- COSe (R3m, no. 160): HSE06+D3 elastic constant C13 0.64 GPa, elastic constant C33 21.44 GPa, elastic constant C44 1.51 GPa, Poisson's ratio (Hill average) 0.253
- C4H10Cl2N6O4Zn (P21/c), at 2 GPa: DD-RSH-CAM calculated smallest direct gap 8.588 eV
- WTaN (P4/nmm, no. 129): r²SCAN+rVV10 calculated band gap 0.00 eV
- Mg2IrZnO6 (R3): MACE-MPA-0 (machine-learned potential) volume 11.0 Å³ per atom
- CoHf6Se2 (P-62m, no. 189): DFT (PBEsol) density of states within about 0.2 eV of the Fermi level 0.524 states/eV per atom
- B8 AlAs, +2% isotropic strain within the (0001) plane: r2SCAN meta-GGA volume 18.6 Å³ per atom [observed: unstrained AlAs (F-43m): volume 22.67 Å³/atom (diffraction)]
- Fe3Se4 (C2/m): DFT (PBEsol) net magnetic moment 0.42 μB per atom [observed: saturation moment per atom 0.09857 μB (experimental value quoted from Adachi 1961)]
- Mo2S3 (P2_1/m, no. 11), ε_[010] = +1.5%, uniaxial: mBEEF density of states within about 0.2 eV of the Fermi level 0.406 states/eV per atom
- Pt3ReY2Si4 (P-4m2, no. 115): HSE12 calculated band gap 0.00 eV
- La2OSeF2 (R-3m, no. 166), P = 4 GPa: DFT (PBEsol) mean electron effective mass 1.36 electron masses
- LiNbO3-type SnZnO3 (R3c, no. 161), -0.75% isotropic strain within the (11-20) plane: BEEF-vdW (remark: doubtful) hole mass (harmonic mean over directions) 3.012 m_e
- MoBaSe3 (P6_3/mmc, no. 194), P = 4 GPa: MS1 density of states within about 0.2 eV of the Fermi level 0.387 states/eV per atom, spin polarisation near the Fermi level 64.56 %, largest spin moment on one atom 1.282 μB
- As2Se5 (C2/m, no. 12): TM density of states within about 0.2 eV of the Fermi level 0.053 states/eV per atom
- Cu4Pd3Mn (Immm, no. 71): DFT (PBEsol) formation energy -0.13 eV per atom
- Zn3Cd2MgS6 (P3m1, no. 156), biaxially strained by +2% in the (11-20) plane, cell otherwise fixed: GW (G0W0@PBE) calculated smallest direct gap 2.309 eV
- SnTi4SiC2 (P-6m2, no. 187), ε_[11-20] = -1%, uniaxial: vdW-DF-cx density of states within about 0.2 eV of the Fermi level 0.406 states/eV per atom
- Hf5Se9Te (P3m1, no. 156), +2% isotropic strain within the (0001) plane: TM calculated band gap 0.00 eV
- Ni2RhIr7 (P3m1, no. 156), ε = +3% along [0001], all other strain components zero: DFT (PBEsol) (remark: doubtful: the average over energy may be far from the value at the Fermi level itself, and can even change the other way) density of states within about 0.2 eV of the Fermi level 1.498 states/eV per atom
- AuLa (R-3m, no. 166): AM05 density of states within about 0.2 eV of the Fermi level 0.951 states/eV per atom, mean Fermi velocity 4.485 10⁵ m/s
- Cu2Sc2Ba3O5S2 (I4/mmm, no. 139), -1% isotropic strain within the (110) plane: HSE06 hybrid DFT calculated smallest direct gap 2.964 eV [observed: unstrained Cu2Sc2Ba3O5S2 (I4/mmm): band gap 3.27 eV (powder, diffuse reflectance)]
- CuBa2O2ClBr (I4mm, no. 107): DFT (PBEsol) formation energy -2.10 eV per atom
- Pd4Mg3Al (P4/mmm), P4/mmm order with 50% unlike pairs: r2SCAN meta-GGA volume 15.2 Å³ per atom
- SnGeSi4C4 (Cm, no. 8): r2SCAN meta-GGA lattice constant a 17.38 Å, lattice constant b 3.260 Å, lattice constant c 4.787 Å, density 4.470 g/cm³, mean distance to the nearest neighbour 1.962 Å, β of the conventional cell 105.5 °
- C18H8N4O2 (C2/m, no. 12), ε_[100] = +1%, uniaxial: r²SCAN+D3(BJ)-ATM (remark: doubtful) mean electron effective mass 1.48 electron masses